At the HSE12 level, monoclinic CdTe₄V₂ (C2/m, No. 12) shows a N(E) within ~0.2 eV of EF of 0.102 states/eV per atom, an electron spin polarization in an energy window around EF of 22.13 % and a max. atomic spin moment ms of 2.299 μB.
At the r2SCAN+SOC level, rhombohedral Ge₂NiPtSi₂ (R3̄m, No. 166) (uniaxial strain ε = +2.4% along [0001]) shows a N(E) within ~0.2 eV of EF of 0.325 states/eV per atom.
At the vdW-DF3-opt2 level, trigonal Au₂LaP₂Sr (P3̄m1, No. 164) (constrained to the SrLaPt₂P₂ lattice) shows a N(E) within ~0.2 eV of EF of 0.360 states/eV per atom.
According to HSE12, tetragonal AsCuMn (P4/nmm, No. 129) (biaxial ε∥ = -1%, (001) plane) (remark: not the ground state; doubtful: it relaxed to a cell whose proportions differ from the given one's by over 8%) has a N(E) within ~0.2 eV of EF of 0.111 states/eV per atom, an electron spin polarization in an energy window around EF of 6.24 %, a max. atomic spin moment ms of 4.600 μB, a strain energy of 1.354 meV per atom and a mean in-plane stress (negative in compression) of -1.304 GPa. In the lab, AsCuMn (tetragonal Cu2Sb type, P4/nmm) shows an ordered moment of 3.6 μB (film, for Mn, 300 K, neutron diffraction).
According to LAK, cubic C₄Hf₃W (Pm3̄m, No. 221) has a N(E) within ~0.2 eV of EF of 0.271 states/eV per atom.
According to r²SCAN, orthorhombic CuIrTi (Cmcm, No. 63) has a N(E) within ~0.2 eV of EF of 0.687 states/eV per atom.
According to r²SCAN, tetragonal ordered In₀.₅Al₀.₅Sn (P4/mmm, No. 123) has a N(E) within ~0.2 eV of EF of 0.421 states/eV per atom, a mean Fermi speed of 11.92 10⁵ m/s, a polarization-averaged intraband plasma energy of 9.611 eV, an unscreened plasma energy in the basal plane of 10.39 eV, a c-axis Drude plasma frequency of 7.819 eV and a ρ × λ (directional average) of 7.769 10⁻¹⁶ Ω m².
At the WC level, tetragonal CSi₅ (I4̄m2, No. 119) (+2.25% (001) biaxial strain, out-of-plane dimension fixed) shows a N(E) within ~0.2 eV of EF of 0.042 states/eV per atom.
According to HSE, hexagonal AgCu₆In (P6̄m2, No. 187) has a N(E) within ~0.2 eV of EF of 0.166 states/eV per atom.
At the HSE level, La4Sc (R-3m) (at 2 GPa) shows a N(E) within ~0.2 eV of EF of 1.115 states/eV per atom.
At the LDA level, rhombohedral Sb₃Se₂ (R3̄m, No. 166) (-3.6% (0001) biaxial strain, out-of-plane dimension fixed) shows a N(E) within ~0.2 eV of EF of 0.561 states/eV per atom, a strain energy of 27.95 meV per atom and a mean in-plane stress (negative in compression) of -5.141 GPa.
According to PBEsol+SOC, cubic AuNi₂Sn (Fm3̄m, No. 225) has a N(E) within ~0.2 eV of EF of 0.543 states/eV per atom.
According to WC, tetragonal CuPd₂Pt (P4/mmm, No. 123) has a N(E) within ~0.2 eV of EF of 0.951 states/eV per atom and a mean Fermi speed of 3.914 10⁵ m/s.
According to LDA, tetragonal Mn₂ScSi₂ (I4/mmm, No. 139) has a N(E) within ~0.2 eV of EF of 0.639 states/eV per atom, an electron spin polarization in an energy window around EF of 25.15 % and a max. atomic spin moment ms of 1.599 μB.
According to HSE, cubic IrW₃ (Pm3̄n, No. 223) has a N(E) within ~0.2 eV of EF of 0.616 states/eV per atom.
At the LDA level, Ta2NbAsB2 (Amm2) shows a N(E) within ~0.2 eV of EF of 0.732 states/eV per atom.